DFT results

Task: estimate the a collision-limit estimate on r²SCAN-D4//PBE0-D3(BJ) result for the gas-phase reaction ZrF4(PMe3) → ZrF4 + PMe3 (remark: not checked against measurements).
Answer: upper-limit estimate of log10(k∞ / s⁻¹) at T = 200 °C 8.6, upper-limit estimate of log10(k∞ / s⁻¹) at T = 300 °C 10.2 and upper-limit estimate of log10(k∞ / s⁻¹) at T = 400 °C 11.3

Q: What does harmonic transition-state theory on RPBE//rev-vdW-DF2 give for CH3NH2(ads) → CH3NH(ads) + H(ads) on Si-terminated CoSi2(111)?
A: The log10(kf/s⁻¹) at 200 °C is 4.2, the log10(kf/s⁻¹) at 300 °C is 5.7, the log10(kf/s⁻¹) at 400 °C is 6.8, the 300 °C reverse rate constant per site at unit coverages, log10(k/s⁻¹) is 4.7 and the log10 of the fraction of gas-phase collisions with the surface that lead to reaction at 300 °C is -6.5.

Task: estimate the r²SCAN+rVV10 result for brookite TiO2 with 2 Nd for Ti and 1 O vacancy in 8 formula units (lowest arrangement found, stress-free) (remark: this method missed its lab check; the rutile cell is partly reconstructed; the brookite cell is probably only metastable; the brookite cell is partly reconstructed; these methods wrongly put other TiO2 phases below rutile; the brookite cell's phonons weren't tested).
Answer: relative energy (rutile = 0) -102.6 meV per formula unit

Q: What does transition-state theory on optB88-vdW//r²SCAN+rVV10 give for the reaction HfCl4 → HfCl3* + Cl* on 0.50 ML O/Mo(110) in the (2×1) phase (3-fold hollow sites) (1.12 nm² cell, gas at 10 Pa) (remark: r2SCAN+rVV10 missed its lab check on sticking probabilities; an upper limit; no saddle was found)?
A: The log10(net TOF / s⁻¹) at 150 °C, without competing reactions is 4.2, the log10(net TOF / s⁻¹) at 250 °C, without competing reactions is 4.1, the log10(net TOF / s⁻¹) at 350 °C, without competing reactions is 4.0 and the log10(net TOF / s⁻¹) at 450 °C, without competing reactions is 2.3.

Task: estimate the transition-state theory on r²SCAN+rVV10 result for the reaction [C5H9O2]* + HfCl4 → Cl* + [C5H9O2]HfCl3* at a full inhibitor layer of pivalic acid (bound by tBuCOOH → C5H9O2* + ½ H2; 3.4 per nm²) on clean Cu(111) surface (1.48 nm² cell, gas at 10 Pa) (remark: not checked against measurements; from a constrained structure, not a true saddle; the top may be a constrained point on the way into the layer; with estimated vibrations).
Answer: Ea(from adsorbed state, 250 °C) in the Arrhenius rate law 0.54 eV, log10 of the forward prefactor in s⁻¹ at 250 °C, with the adsorbed state as the initial state 13.6, decadic logarithm of the rate coefficient in s⁻¹ for reaction out of the adsorbed state at 250 °C 8.4 and log10 of the forward rate per site in s⁻¹ at 250 °C, ignoring the reverse reaction -1.7

Task: estimate the r²SCAN+rVV10 result for tetrakis(dimethylamido)hafnium adsorbed on a full inhibitor layer of hexanethiol (bound by HexSH + OH* → C6H13S* + H2O; 4.2 per nm²) on amorphous HfO2 film surface with an areal OH density of 6.7/nm² (1.19 nm² cell) (remark: one patch of a glass that a learned potential made).
Answer: shortest H(molecule)–H(inhibitor) distance 2.05 Å, elevation of the precursor's Hf above the highest non-hydrogen atom of the undisturbed layer 1.2 Å and net Bader charge of the adsorbed molecule 0.01 e

Q: What does r²SCAN+rVV10//rev-vdW-DF2 give for the splitting of RuCl(CO)3* into RuCl(CO)2* and CO* on the RuAl(100) surface with aluminum as the outermost layer (remark: this method puts whole depositions too far uphill)?
A: The reaction energy with each species adsorbed separately is 0.20 eV.

Task: estimate the scalar-relativistic r²SCAN result for an isolated pair of neutral S and Sc atoms (lowest electronic state found).
Answer: E(next) − E(lowest) for the electron configurations found at R = 0.15 Å 0.42 eV, E(next) − E(lowest) for the electron configurations found at R = 0.2 Å 0.11 eV, E(next) − E(lowest) for the electron configurations found at R = 0.25 Å 0.95 eV, E(next) − E(lowest) for the electron configurations found at R = 0.35 Å 0.59 eV, E(next) − E(lowest) for the electron configurations found at R = 0.4 Å 0.04 eV and E(next) − E(lowest) for the electron configurations found at R = 0.45 Å 0.39 eV

Q: What does PBE0-D3(BJ) give for the gas-phase reaction NHCl2 → NCl2 + H?
A: The N-H bond distance to the departing ligand in the reactant complex is 1.018 Å, the total Wiberg-Mayer bond order to the leaving ligand is 0.86, the inverse compliance constant of the breaking bond is 675 N/m, the q_Bader(LG), reactant (LG = leaving group) is 0.42 e and the electronic bond dissociation energy without fragment relaxation is 349 kJ/mol.

Q: What does B2GP-PLYP-D3(BJ)//ωB97X-D3(BJ) give for cleavage of the WH–O bond in gas-phase W(O)H (remark: not checked against measurements)?
A: The ΔE_diss(0 K) is 7.37 eV.

Task: estimate the RPBE result for TiAl3-type TaNi3.
Answer: a-axis length 3.6647 Å and c-axis lattice parameter 7.5526 Å
Experimentally, it has a = 3.627, c = 7.455 Å (diffraction).

Q: What does PBE0-D3(BJ)/SMD//B3LYP-D4 give for aqueous-phase hydrolysis by H2O of the Si–O bond of the SiO_xN_y model cluster Si(OSiH3)2(NH2)-OSiH3 (3 further explicit waters, in pure water, an alternative to the lowest path found, associative path) (remark: this method missed its lab check)?
A: The activation free energy at 25 °C (largest rise from the reactants or any earlier minimum) is 77.9 kJ/mol.

Q: What does HSE06-D3(BJ)//r²SCAN+rVV10 give for the ligand transfer F* + Si(CH3)4 → CH3* + SiF(CH3)3, which hands CH3 to a top Sn atom (originally bonded to 6 F) on (001) surface of SnF4 (1.65 nm² cell) (remark: not checked against measurements)?
A: The pre-reaction adsorption energy, negative for a bound state is -0.30 eV and the reaction energy at infinite separation of both reactants and products is -1.59 eV.

Q: What does optB88-vdW//r²SCAN+rVV10 give for the reaction RuCp2 → C10H9Ru* + H* (by C-H scission; RuCp2 = bis(cyclopentadienyl)ruthenium) at a full inhibitor layer of butanethiol (bound by BuSH → C4H9S* + ½ H2; 5.7 per nm²), less one molecule per cell, on clean Ru(0001) surface (1.57 nm² cell) (remark: not checked against measurements; an unconfirmed saddle)?
A: The transition-state energy relative to the separated reactants is 0.72 eV, the activation energy from the adsorbed state is 1.40 eV and the shift of the transition-state energy by the inhibitor, inhibited less uninhibited surface, each at its best site is 2.28 eV.

Q: What does G0W0 from r²SCAN + r²SCAN+rVV10 relaxation energies give for a P substitutional on N in hexagonal boron nitride (remark: may be too deep; the host's gap may be too narrow; not converged with the cell's size; not checked against measurements)?
A: The transition level ε(0/-) measured from the VBM is 5.43 eV.

Q: What does DFT (r2SCAN) give for cleavage along the (001) plane of magnesium difluoride (MgF2) (P4_2/mnm) (rutile-type structure, cut between atomic planes 1.52 Å apart, with Mg and F outermost on both sides)?
A: The broken-bond density is 18.8 per nm² and the longitudinal modulus along the plane normal is 215 GPa.

Q: What does rev-vdW-DF2 give for Al(CH3)ClI(ads) → Al(CH3)Cl(ads) + I(ads) on Al-terminated Al3Ti(110) (remark: this method missed its lab check; the top lies below the separated reactants or products)?
A: The forward activation barrier from the adsorbed reactant is 0.02 eV and the TS energy vs. gas-phase reactant is -1.87 eV.

Q: What does PBEsol on rescaled r²SCAN geometries give for a freestanding NW (wire axis ∥ [110], D = 0.55 nm) of gold (Au) (Fm-3m) (4 atoms per repeat) (remark: not checked against measurements)?
A: The energy ΔE above the bulk crystalline phase (T = 0 K) is 0.977 eV/atom and the (E − E_bulk)/A at 0 K (A the nominal surface area) is 1.26 J m⁻².

Task: estimate the transition-state theory on optB88-vdW//r²SCAN+rVV10 result for the reaction phenol → OPh* + H* (by O-H scission) on amorphous Al2O3 film surface with an areal OH density of 7.2/nm² (1.11 nm² cell, gas at 10 Pa) (remark: r2SCAN+rVV10 missed its lab check on sticking probabilities; a lower path may exist; includes a surface proton's move; one patch of a glass that a learned potential made; the slab has a lower form; with estimated vibrations).
Answer: decadic logarithm of the rate coefficient in s⁻¹ for reaction out of the adsorbed state at 250 °C 5.6

Task: estimate the B2GP-PLYP-D3(BJ)//ωB97X-D3(BJ) result for the gas-phase dissociative ionization e⁻ + GeH3(NHMe) → GeH3 + NHMe⁺ (rearranged) + 2 e⁻ (remark: not checked against measurements).
Answer: thermochemical threshold Eth(0 K) 9.24 eV

Q: What does r²SCAN with HSE06 band edges give for the Al interstitial in hexagonal moly disilicide (remark: an unsure finite-size correction; a charge may not be stable; a lower state may be missing; the guest may have taken a host atom's site; this method missed its lab check)?
A: The transition level ε(3+/2+) measured from the VBM is 0.20 eV, the transition level ε(3+/2+) measured down from the CBM is 0.34 eV, the transition level ε(2+/+) measured from the VBM is 0.26 eV and the transition level ε(2+/+) measured down from the CBM is 0.28 eV.

Task: estimate the LAK on r²SCAN geometries result for a Ga atom (bonded to 4 O; 3.09 Å from the defect) at an O vacancy (charge 0; the missing O was bonded to 1 Ga and 2 Zn; nearest metals Ga at 1.4 Å, Zn at 1.6 Å, Zn at 2.2 Å, Ga at 3.1 Å and Ga at 3.5 Å) in amorphous oxide of Ga and Zn in the atomic ratio 1:1 (remark: such values missed their lab check; a learned potential made the glass).
Answer: gallium-71 quadrupolar coupling C_Q 17.0 MHz

Q: What does rev-vdW-DF2 give for Rh(acac)(cod) adsorbed on Rh(111) precovered with 10.2 H per nm² (1.57 nm² cell, acac: acetylacetonate, cod: 1,5-cyclooctadiene) (remark: this method missed its lab check on clean surfaces)?
A: The energy of adsorption (negative = exothermic) is -2.34 eV and the change in adsorbate binding energy from the clean surface (positive = weakened, negative = strengthened) is 0.35 eV.

Q: What does transition-state theory on ωB97M-V//r²SCAN+rVV10 give for the reaction AsH3 → AsH2* + H* (with the H going to the surface's N, opening one of the surface's Si-N bonds) on NH2/NH-terminated amorphous Si3N4 (4.3 NH2/nm², 4.3 NH/nm²) (1.16 nm² cell, gas at 10 Pa) (remark: r2SCAN+rVV10 missed its lab check on sticking probabilities; its edge-sharing tetrahedra may be unusually reactive; one patch of a glass that a learned potential made; the product can fall back, so it assumes a further step that takes 1 s; the slab has a lower form)?
A: The log10(net TOF / s⁻¹) at 150 °C, without competing reactions is -12.4, the log10(net TOF / s⁻¹) at 250 °C, without competing reactions is -12.3, the log10(net TOF / s⁻¹) at 350 °C, without competing reactions is -12.1 and the log10(net TOF / s⁻¹) at 450 °C, without competing reactions is -12.0.

Q: What does DFT (r2SCAN) give for one Cl atom replacing one O atom in amorphous Ga-Zn oxide (Ga:Zn atomic ratio 2:1) (charge -1, as a chloride ion, with two electrons trapped near it, with Cl bonded to Ga at 2.23 Å, Zn at 2.44 Å) (remark: a learned potential made the glass)?
A: The highest harmonic wavenumber of the defect with the host atoms frozen is 326 cm^-1 and the Bader effective charge of that Cl is -0.64 e.

Q: What does ωB97X-D3(BJ) give for gaseous Al(CH2Ph)Cl2⁻ (doublet, anion of: (benzyl)dichloroaluminium)?
A: The Hirshfeld charge on Al is 0.14 e, the Hirshfeld charge on the benzyl ligand is -0.42 e, the algebraically smallest Hirshfeld charge of an individual chlorine atom is -0.37 e, the most positive Hirshfeld charge on a single Cl atom is -0.35 e, the Hirshfeld spin population on the Al atom is 0.74 and the Hirshfeld spin population on the benzyl ligand is 0.12.

Task: estimate the DFT (r2SCAN) result for an O atom (of a hydroxyl; neighbours Ga at 1.99 Å (which has 5 O), Ga at 2.00 Å (4 O), In at 2.44 Å (6 O); H at 0.970 Å; 0.97 Å from the defect) at interstitial H (charge +1; as a hydroxyl; nearest metals Ga at 2.5 Å, Ga at 2.6 Å, In at 2.9 Å, In at 3.3 Å and Zn at 3.5 Å) in amorphous InGaZnO_x (In/Ga/Zn molar ratio 1/3/2) (remark: such values missed their lab check; a learned potential made the glass).
Answer: C_Q(¹⁷O) -6.54 MHz and quadrupolar asymmetry parameter ηQ 0.32

Task: estimate the harmonic transition-state theory on optB88-vdW//rev-vdW-DF2 result for the surface reaction Mo(NH3)F6(ads) → Mo(NH2)F6(ads) + H(ads) on the Mo/N-terminated (001) plane of β-Mo2N (remark: the same calculation in rev-vdW-DF2 missed its lab check on barriers; the barrier may be too low, as DFT didn't follow the whole path).
Answer: log10(kf/s⁻¹) at 200 °C -6.5, log10(kf/s⁻¹) at 300 °C -3.4, log10(kf/s⁻¹) at 400 °C -1.3 and 300 °C reverse rate constant per site at unit coverages, log10(k/s⁻¹) -1.7

Task: estimate the r²SCAN+rVV10 result for the reaction O-[C5H13O2Si]* + MoO2Cl2 → O-MoO2Cl* + [C5H13O2Si]Cl* at a full inhibitor layer of trimethoxy(propyl)silane (bound by Si(nPr)(OMe)3 + H* → SiC5H13O2* + CH4O; 2.3 per nm²), less one molecule per cell, on m-ZrO2(-111) hydroxylated with 4.5 bridging OH nm⁻² (1.33 nm² cell).
Answer: Bader charge of the reacting O atom at the transition state -1.14 e, Bader charge of the reacting Si atom at the transition state 3.06 e, Bader charge of the reacting Mo atom at the transition state 2.61 e and Bader charge of the reacting Cl atom at the transition state -0.70 e

Q: What does transition-state theory on r²SCAN+rVV10 give for the reaction MoO2Cl2 → MoO2Cl* + Cl* at a full inhibitor layer of acetic acid (bound by AcOH → C2H3O2* + ½ H2; 7.4 per nm²) on bare W(110) (1.48 nm² cell, gas at 10 Pa) (remark: not checked against measurements; from a constrained structure, not a true saddle; the inhibitors move aside, over an unknown barrier; with estimated vibrations)?
A: The common logarithm of the rate coefficient for the reverse process (per second) at 400 °C is 9.8.

Task: estimate the DFT (r2SCAN) result for Nb_Al at the (110) APB in IrAl (Pm-3m) (with a shift of 1/2[1-11], after sliding sideways from the ideal structure).
Answer: Bader charge of Nb at the site nearest the fault plane 1.55 e, d_min(Nb–X) at the site nearest the fault plane, X = any neighboring atom 2.559 Å, QTAIM charge of Nb at a site remote from the fault 1.60 e, nearest-neighbor distance of Nb far from the fault 2.627 Å and relaxation volume Ω_rel in the bulk-like region distant from the fault 8.2 Å^3

Q: What does ωB97M-V//ωB97X-D3(BJ) give for the OsO3F⁺ + F + 2e⁻ channel in electron ionization of gaseous OsO3F2 (remark: not checked against measurements)?
A: The thermochemical threshold Eth(0 K) is 12.59 eV.